Computed values

DFT-r2SCAN run on AlB2-type ThNi₂ finished: density of states within about 0.2 eV of the Fermi level = 1.101 states/eV per atom, mean Fermi velocity = 3.003 10⁵ m/s
LAK run on Cd₃Pb (R-3m, no. 166) finished: density of states within about 0.2 eV of the Fermi level = 0.399 states/eV per atom, mean Fermi velocity = 9.534 10⁵ m/s
PBE+U run on Li₅V₂F₁₃ (C2/m, no. 12) finished: magnetic moment = 0.10 μB/atom
PET-OMAD-S (machine-learned potential) run on CsCl-type ScRu, +3% biaxial (111) strain at constant perpendicular cell length (remark: without LO-TO splitting) finished: highest zone-center phonon = 202 cm-1
HSE06@PBE run on molybdenum(IV) selenide, freestanding sheet (remark: doubtful: the step to a band edge, which was taken from another method's bands, may not hold here) finished: calculated smallest direct gap = 2.195 eV
DFT-PBEsol run on GaY2BN4 (Pm) finished: electron effective mass = 0.99 m_e
DFT-PBEsol run on CoNi₃Si₈ (C2/m, no. 12), ε_[010] = +1.5%, uniaxial finished: lattice constant a = 12.55 Å, lattice constant b = 3.849 Å, lattice constant c = 6.506 Å, density = 4.944 g/cm³, mean distance to the nearest neighbour = 2.302 Å, shortest distance from Si to its first shell of neighbours = 2.287 Å
revPBE run on t-hafnium dioxide, (110)-plane biaxial strain: +1.5% finished: energy relative to the unstrained cell = 5.323 meV/atom, mean in-plane stress, positive in tension = 5.012 GPa
PET-OMAD-S (machine-learned potential) run on Hf₂Zr₂Ti₃N₇ (R3m, no. 160) finished: shear modulus (Hill average) = 145.3 GPa, Young's modulus (Hill average) = 364.9 GPa, elastic constant C11 = 429.9 GPa, elastic constant C12 = 132.9 GPa, elastic constant C13 = 182.7 GPa, elastic constant C33 = 384.6 GPa
DFT (LDA) run on cubic GeTe (Fm-3m) finished: formation energy = -0.09 eV/atom [experiment: GeTe (R3m): formation enthalpy -7.8 kcal/mol, or -0.169 eV/atom (298 K)]
PBE+U run on KCo₄F₁₃ (I-4, no. 82) finished: volume = 12.3 Å³/atom
DFT-PBE run on SnSSe, freestanding sheet, lattice parameters set to MoSSe values (remark: doubtful) finished: work function = 5.46 eV
DFT (LDA) run on InSbSeTe₂, freestanding sheet (remark: doubtful) finished: electron affinity = 4.63 eV
LDA (VWN) run on ordered Mg₀.₂₅Zn₀.₇₅O (Amm2, no. 38) finished: electron effective mass = 0.21 m_e
LDA (VWN) run on YRu₂P₂ (I4/mmm, no. 139) finished: density of states within about 0.2 eV of the Fermi level = 0.373 states/eV per atom
PET-MAD-S 1.6 (machine-learned potential) run on ordered AlAs₀.₂₅Sb₀.₇₅ (P3m1, no. 156) (remark: without LO-TO splitting) finished: highest zone-center phonon = 352 cm-1
MACE-MPA-0 (machine-learned potential) run on KLaTi₂O₆ (Fm-3m, no. 225) finished: elastic Debye temperature = 657.2 K
DFT-PBEsol run on Li2PdIn (F-43m), -2% uniaxial strain along [111] (remark: doubtful: it includes the strain energy of another functional's geometry) finished: energy relative to the unstrained cell = -1.079 meV/atom
DFT-PBEsol run on MgGeN2 (R-3m), on the lattice of MgSnN2 (remark: doubtful) finished: mean electronic relative permittivity = 8.075, long-wavelength refractive index (mean over directions) = 2.842
PBE+D3(BJ) run on ordered InP₀.₇₅As₀.₂₅ (R3m, no. 160), (0001)-plane biaxial strain: -2% finished: volume = 25.8 Å³/atom
r2SCAN+rVV10 run on CuH4CoO4 (P-1) (remark: doubtful) finished: hole mass (harmonic mean over directions) = 8.199 m_e
HSE06@PBE run on 6H-zinc(II) sulfide finished: calculated smallest direct gap = 3.187 eV [experiment: band gap 3.84 eV (6H)]
DFT-PBEsol run on In2PBi (R3m) finished: volume = 31.0 Å³/atom
PET-OMAD-S (machine-learned potential) run on InTaC2 (P63mc) finished: shear modulus (Hill average) = 44.16 GPa, Young's modulus (Hill average) = 120.5 GPa, elastic constant C11 = 232.1 GPa, elastic constant C12 = 136.6 GPa, elastic constant C13 = 110.1 GPa, elastic constant C33 = 177.1 GPa
DFT-PBE run on CrB-type strontium monosilicide finished: lattice constant a = 4.820 Å, lattice constant b = 11.39 Å, lattice constant c = 4.048 Å, density = 3.460 g/cm³, mean distance to the nearest neighbour = 2.877 Å [experiment: a = 4.83, b = 11.33, c = 4.04 Å (diffraction, on the paper's own axes), density 3.49 g/cm³ (X-ray)]
PET-OMat-S (machine-learned potential) run on W₂NiCuAl₄ (P4/mmm, no. 123), (001)-plane biaxial strain: +1.6% finished: energy relative to the unstrained cell = 6.165 meV/atom, mean in-plane stress, positive in tension = 3.691 GPa
DFT-r2SCAN run on GeBiSbTe4 (C2/m), -0.5% biaxial strain in the (010) plane finished: longest distance from Ge to its first shell of neighbours = 2.993 Å, strain normal to the (010) plane = 0.423 %
Stillinger-Weber (force field) run on ordered HgS₀.₇₅Se₀.₂₅ (P3m1, no. 156) finished: lowest optical phonon at the zone centre (negative if imaginary) = 35.09 cm⁻¹
PBE+D3 run on trigonal tellurium (remark: doubtful: so small a gap may close between the k-points) finished: calculated band gap = 0.08 eV [experiment: band gap 0.33 eV]
DFT (LDA) run on ordered CdS₀.₅Se₀.₅ (P3m1, no. 156) finished: calculated smallest direct gap = 0.604 eV
DFT-r2SCAN run on PbBrI, freestanding sheet (remark: doubtful) finished: ionization potential = 7.09 eV
DFT-PBE run on In₅AlN₃As₃ (Cm, no. 8), ε_[010] = +1.5%, uniaxial finished: lattice constant a = 14.70 Å, lattice constant b = 3.973 Å, lattice constant c = 8.848 Å, density = 5.769 g/cm³, mean distance to the nearest neighbour = 2.233 Å, shortest distance from Al to its first shell of neighbours = 1.898 Å